DFT results

Within PBEsol, orthorhombic KC (space group Immm) is found to have an a-axis length of 4.674 Å, a lattice constant b of 5.965 Å, a lattice parameter c of 7.225 Å, a mass density of 1.685 g/cm^3, a mean nearest-neighbour distance of 2.111 Å and a min. internuclear distance of 1.265 Å. In experiments on KC (I41/acd), the density is 1.62 g/cm³ (X-ray).
Within PBE, SrRuO3 (space group Pnma) is found to have an a-axis length of 5.588 Å, a lattice constant b of 7.928 Å, a lattice parameter c of 5.605 Å, a mass density of 6.332 g/cm^3, a mean nearest-neighbour distance of 2.107 Å and a min. internuclear distance of 2.010 Å. Measurements on it find a = 5.567, b = 5.53, c = 7.845 Å (orthorhombic perovskite (GdFeO3 type), 300 K, Pbnm setting, x-ray and neutron diffraction, on the paper's own axes) and a density of 6.484 g/cm³ (orthorhombic).
Within PBE, orthorhombic germanium(IV) selenide (space group Fdd2) is found to have an a-axis length of 11.74 Å, a lattice constant b of 24.15 Å, a lattice parameter c of 8.581 Å, a mass density of 3.777 g/cm^3, a mean nearest-neighbour distance of 2.396 Å and a min. internuclear distance of 2.395 Å. Experimentally, GeSe2 (amorphous) has a density of 4.22 g/cm³.
Within PBEsol, orthorhombic Ga2Al13SiAs16 (space group Fmm2) is found to have an a-axis length of 16.05 Å, a lattice constant b of 16.07 Å and a lattice parameter c of 11.26 Å.
Within PBEsol, orthorhombic molybdenum tetraboride (space group Immm) is found to have an a-axis length of 2.941 Å, a lattice constant b of 4.953 Å, a lattice parameter c of 5.760 Å, a mass density of 5.508 g/cm^3, a mean nearest-neighbour distance of 1.860 Å and an avg. distance from Mo to its 12 NNs of 2.272 Å. In the lab, MoB4 (P63/mmc) shows a density of 6.176 g/cm³.
Within PBEsol, a Hf substitutional on Nb (HfNb) in ilmenite lithium metaniobate (1 out of 8) is found to have an a-axis length of 5.215 Å, a lattice parameter c of 14.15 Å, an average bond length at the dopant site (6 nearest neighbors) of 2.071 Å and a change in cell volume per atom of 0.802 %.
A S substitutional on N (SN) (site 1 of 8) in monoclinic SiGe5N8 (space group Pm) (1 out of 16) was studied in r²SCAN, where its a-axis length equals 8.103 Å, its lattice constant b equals 3.088 Å, its lattice parameter c equals 8.134 Å, its average bond length at the dopant site (3 nearest neighbors) equals 2.215 Å and its change in cell volume per atom equals 5.898 %.
Within PBEsol, Si substituting for In in ScZnInO4 (space group R3m) (1 in 4) is found to have an a-axis length of 3.369 Å, a lattice parameter c of 26.09 Å, an average bond length at the dopant site (6 nearest neighbors) of 1.873 Å and a change in cell volume per atom of -3.108 %.
antifluorite dirubidium selenide (space group Fm-3m) was studied in PBE, where its a-axis length equals 8.115 Å, its mass density equals 3.106 g/cm^3, its mean nearest-neighbour distance equals 3.514 Å and its avg. distance from Se to its 8 NNs equals 3.514 Å. Measurements on it find a = 8.01 Å (cubic) and a density of 3.22 g/cm³ (cubic, 298 K).
tetragonal Mg2SSe (space group P-4m2) was studied in PBEsol, where its a-axis length equals 4.098 Å, its lattice parameter c equals 5.783 Å, its mass density equals 2.729 g/cm^3, its mean nearest-neighbour distance equals 2.487 Å and its avg. distance from Mg to its 4 NNs equals 2.509 Å.
Within PBEsol, W2C (space group P-31m) is found to have an a-axis length of 5.205 Å and a lattice parameter c of 4.742 Å. Experiment gives it a = 5.184, c = 4.721 Å (ε-Fe2N type, powder, quenched from 2370-2670 K, neutron diffraction).
Within r²SCAN, orthorhombic aluminum orthoniobate (space group Cmmm) is found to have an a-axis length of 6.378 Å, a lattice constant b of 6.491 Å, a lattice parameter c of 2.986 Å, a mass density of 4.940 g/cm^3, a mean nearest-neighbour distance of 1.938 Å and an avg. distance from Nb to its 6 NNs of 1.980 Å.
Within PBEsol, cubic Ta3Ag (space group Pm-3n) is found to have an a-axis length of 5.181 Å.
Within r²SCAN, rhombohedral Sr3As2O8 (space group R-3m) is found to have an a-axis length of 5.588 Å and a lattice parameter c of 20.07 Å.
Within PBE, In2PSb (space group R3m) is found to have an a-axis length of 4.449 Å and a lattice parameter c of 21.91 Å.
Within PBE, trigonal LaAl2Ge2 (space group P-3m1) is found to have an a-axis length of 4.333 Å and a lattice parameter c of 7.010 Å. When it is measured, a = 4.297, c = 7.013 Å (diffraction).
monoclinic Ga2AlAs2Sb (space group Cm) was studied in PBE, where its a-axis length equals 13.83 Å, its lattice constant b equals 4.176 Å and its lattice parameter c equals 5.893 Å.
Within PBEsol, rhombohedral MgAl7 (space group R-3m) is found to have an a-axis length of 2.885 Å, a lattice parameter c of 56.11 Å, a mass density of 2.626 g/cm^3, a mean nearest-neighbour distance of 2.839 Å and a min. internuclear distance of 2.832 Å.
A Mg substitutional on B (MgB) in trigonal Ga5BAs6 (space group P3m1) (1 out of 4) was studied in PBEsol, where its a-axis length equals 3.971 Å, its lattice parameter c equals 19.28 Å, its mean dopant–nearest-neighbour distance equals 2.537 Å and its change in cell volume per atom equals 2.148 %.
Within PBEsol, epsilon-cobalt monosilicide is found to have an a-axis length of 4.387 Å. In experiments on it, a = 4.447 Å (FeSi type (B20), X-ray diffraction).
Ga substituting for Zn in ZnSiN2 (space group R3m) (1 in 7) was studied in PBE, where its a-axis length equals 3.105 Å, its lattice parameter c equals 15.58 Å, its average bond length at the dopant site (4 nearest neighbors) equals 1.942 Å and its change in cell volume per atom equals 0.532 %.
Within r²SCAN, a P substitutional on Si (PSi) (site 1 of 3) in hexagonal GeSi3 (space group P-6m2) (1 out of 24) is found to have an a-axis length of 3.870 Å, a lattice parameter c of 12.70 Å, an average bond length at the dopant site (4 nearest neighbors) of 2.362 Å and a change in cell volume per atom of -0.528 %.
Ca2CuO2Cl2 (space group I4/mmm) was studied in PBEsol, where its a-axis length equals 3.827 Å, its lattice parameter c equals 14.87 Å, its mass density equals 3.760 g/cm^3, its mean nearest-neighbour distance equals 2.304 Å and its min. internuclear distance equals 1.913 Å. Experiment gives it a = 3.867, c = 15.041 Å (tetragonal K2NiF4-type, 300 K, diffraction).
An As substitutional on P (AsP) in orthorhombic TaNbP2 (space group Imm2) (with 6.25% arsenic) was studied in PBE, where its a-axis length equals 3.330 Å, its lattice constant b equals 6.698 Å, its lattice parameter c equals 5.769 Å, its average bond length at the dopant site (6 nearest neighbors) equals 2.590 Å and its change in cell volume per atom equals 0.632 %.
P substituting for Se (next to 3 Sb) in a sheet of Bi2Sb4Se6Te3 (1 in 12) was studied in PBE, where its a-axis length equals 4.159 Å, its lattice constant b equals 11.06 Å, its separation of the outermost nuclei along the surface normal equals 7.317 Å, its average bond length at the dopant site (3 nearest neighbors) equals 2.651 Å and its relative change in area per atom equals -0.931 %.
Within PBEsol, an O substitutional on F (OF) (1-fold site) in orthorhombic CdTiH3F3 (space group Pmmm) (with 8.33% oxygen) is found to have an a-axis length of 3.642 Å, a lattice constant b of 3.812 Å, a lattice parameter c of 8.602 Å, a mean dopant–nearest-neighbour distance of 1.677 Å and a change in cell volume per atom of -0.864 %.
A Te substitutional on Se (TeSe) in trigonal TiSnS3Se (space group P3m1) (1 out of 4) was studied in PBE+D3(BJ), where its a-axis length equals 3.565 Å, its lattice parameter c equals 11.68 Å, its average bond length at the dopant site (3 nearest neighbors) equals 2.803 Å and its change in cell volume per atom equals 1.708 %.
A Ge substitutional on P (GeP) (site 4 of 4) in trigonal Ga3P2Sb (space group P3m1) (1 out of 12) was studied in PBE, where its a-axis length equals 4.032 Å, its lattice parameter c equals 20.29 Å, its average bond length at the dopant site (4 nearest neighbors) equals 2.459 Å and its change in cell volume per atom equals 0.226 %.
A Cl substitutional on O (ClO) (site 2 of 3) in orthorhombic Zr3GeO8 (space group Cmmm) (1 out of 16) was studied in PBEsol, where its a-axis length equals 6.666 Å, its lattice constant b equals 6.982 Å, its lattice parameter c equals 6.417 Å, its average bond length at the dopant site (3 nearest neighbors) equals 2.479 Å and its change in cell volume per atom equals 4.772 %.
orthorhombic RhPtO4 (space group Cmmm) was studied in PBEsol, where its a-axis length equals 6.338 Å, its lattice constant b equals 6.379 Å, its lattice parameter c equals 3.128 Å, its mass density equals 9.507 g/cm^3, its mean nearest-neighbour distance equals 1.960 Å and its min. internuclear distance equals 1.957 Å.
β-Ga2Se3 (space group Cc) was studied in r²SCAN, where its a-axis length equals 6.719 Å, its lattice constant b equals 11.81 Å and its lattice parameter c equals 6.690 Å. As measured, it has a = 6.661, b = 11.652, c = 6.649 Å (X-ray powder diffraction, on the paper's own axes).
Within PBE, a Zn substitutional on Al (ZnAl) in trigonal CaAl2Si2 (space group P-3m1) (1 out of 12) is found to have an a-axis length of 4.149 Å, a lattice parameter c of 7.130 Å, an average bond length at the dopant site (4 nearest neighbors) of 2.549 Å and a change in cell volume per atom of -0.037 %.